First-principles data

crystal, symmetry, case, lab value, theory, remark, result
Mn₂DyO₆, P3̄1m, -, -, DFT (r2SCAN), not the ground state, net magnetic moment μ 1.2 μ_B/atom
AlPtCaLa, R3m, -, -, AM05, -, ΔHf -0.6 eV atom⁻¹
Al₂Pt₃Ca, P6/mmm, -, -, hybrid DFT (HSE06), -, B0 145 GPa
HgCdS₂, Pmn2₁, on the lattice of CdHgSe2, -, HISS+SOC, -, calculated bandgap energy 1.3 eV
MgZnGe2As4, Pc, -, -, DFT (r2SCAN), -, calculated bandgap energy 0.9 eV
Zn₃PbSTe₃, R3m, -, -, DFT-PBEsol, -, ΔHf -0.3 eV atom⁻¹
SiGeO4, I-4, -, -, AFQMC, -, crystal binding energy relative to isolated atoms 5.732 eV atom⁻¹
AgSrSb, P6₃mc, on the lattice of CaAgSb, -, hybrid DFT (HSE06), -, calculated bandgap energy 0.5 eV
SnRaLiNaSe₄, I4̄, +3.6% uniaxial strain along [001], -, DFT-PBEsol, -, calculated Eg (direct) 1.920 eV
8H-silicon carbide, -, -, -, hybrid DFT (HSE06), -, lowest Γ-point phonon frequency excluding acoustic modes (imaginary reported as negative) 114.5 cm-1
Sn₃Hf₂S₁₀, P3̄m1, +1.8% shear strain between [11-20] and [0001], -, r2SCAN+D3(BJ), -, strain-induced change in total energy 0.213 meV atom⁻¹; stress in shear 0.166 GPa
RhIrBaP₂, I4̄m2, -, -, PET-OMat-S (machine-learned potential), -, elastic tensor component C44 29.28 GPa; ν (Hill average) 0.286; isotropic aggregate VP 4.218 km/s; aggregate shear-wave velocity VS 2.308 km/s; θD^el 281.3 K
GaAgFr₂F₆, Fm3̄m, -, -, HSE06+BSE, -, binding energy Eb of the lowest-energy direct exciton 2.220 eV; n at 589 nm including e–h interaction 1.617
Pt₂MoW, P4/mmm, -, -, PET-OMAD-S (machine-learned potential), -, average volume per atom 15 Å³/atom
full-Heusler SnFe₂Ti, -, -, volume = 13.96 Å³/atom (diffraction), DFT (r2SCAN), -, average volume per atom 13 Å³/atom
stannite SnHgCu₂S₄, -, -, -, DFT-PBEsol, -, average volume per atom 21 Å³/atom
BaZnOTe, P63mc, -, -, DFT (r2SCAN), -, average volume per atom 26 Å³/atom
SnGe3Se2Te2, Cm, -, -, HISS, doubtful: it relaxed to a cell whose proportions differ from the given one's by over 8%, electron effective mass 0.20 mₑ
Ti₂ZrN₃, R32, -, -, DFT (r2SCAN), -, volumetric mass density 6.111 g/cc; average nearest-neighbor distance ⟨dNN⟩ 2.152 Å; a-axis length 5.232 Å; unit-cell edge length c 15.74 Å; mean Ti-site bond distance (CN = 6) 2.161 Å
Ca₂N₂S, C2/c, +0.8% uniaxial strain along [010], -, SevenNet-l3i5 (machine-learned potential), -, lowest Γ-point phonon frequency excluding acoustic modes (imaginary reported as negative) 112.3 cm-1
Cd₃Mg₃Se₂Te₄, P3m1, -1% biaxial strain in the (0001) plane, -, DFT-PBEsol, -, average volume per atom 31 Å³/atom
zinc-blende InP, F-43m, -1% biaxial strain in the (110) plane, "unstrained InP (zincblende, F-43m): highest zone-centre phonon = 308.2 cm⁻¹ (4.2 K, quoted from earlier work)", hybrid DFT (HSE06), without LO-TO splitting, maximum zone-center phonon frequency (no LO-TO splitting) 307 cm-1
PtTiS₂Se₂, P3m1, -3% uniaxial strain along [1-100], -, rVV10, -, lowest Γ-point phonon frequency excluding acoustic modes (imaginary reported as negative) 28.86 cm-1
LuSeCl, F4̄3m, -, -, DFT-PBEsol, -, elastic tensor component C44 4.65 GPa; median optical transition energy 5.669 eV; ν (Hill average) 0.380
Ti2SSe2Te, P3m1, -, -, hybrid DFT (HSE06), -, electronic density of states near the Fermi level (within about 0.2 eV) 0.236 states/eV per atom
calcium cyanamide (CaCN₂), C2/m, -, -, DFT (LDA), -, calculated bandgap energy 3.4 eV
BiSbSiO₅, Cm, -, -, DFT-PBEsol, -, B0 72 GPa
AgPd₅S, P4/mmm, -, -, DFT-PBEsol, -, room-temperature resistivity 16 μΩ cm
Y2PdSn3, Cm, on the lattice of Ca2PdSn3, -, hybrid DFT (HSE06), -, calculated bandgap energy 0.0 eV
PtTa₂Zr₂, I4/mmm, -, -, hybrid DFT (HSE06), doubtful: it includes the strain energy of another functional's geometry, ΔHf -0.5 eV atom⁻¹
Na2BeGeSe2S2, C2, -, -, DFT-PBEsol, doubtful, electron effective mass 1.94 mₑ
Ga₂AgCa₃, P4/mmm, -, -, MACE-MPA-0 (machine-learned potential), -, ΔHf -0.4 eV atom⁻¹